## BeSe (beryllium selenide) (F$\bar{4}$3m), cell parameters taken from BeS
r2SCAN+D4 results
bulk modulus K: 151 GPa
observed: unstrained BeSe (zinc blende (B3), F-43m): bulk modulus = 92.2 GPa (powder, 300 K)

## LaLiO$_{2}$ (P3m1)
DFT-PBE results
mass density: 4.367 g/cm^3
mean nearest-neighbor separation: 2.201 angstrom
unit-cell parameter a: 4.094 angstrom
cell parameter along the c axis: 4.657 angstrom
average Li-site bond length (5 nearest neighbors): 2.352 angstrom

## cubic Laves phase ZrV$_{2}$
WC results
calculated band gap E$_{g}$: 0.00 eV
observed: band gap = 0 eV (a metal, no gap)

## YSc$_{2}$Al$_{3}$N$_{6}$ (Cm)
DFT-PBEsol results
bulk modulus K: 156 GPa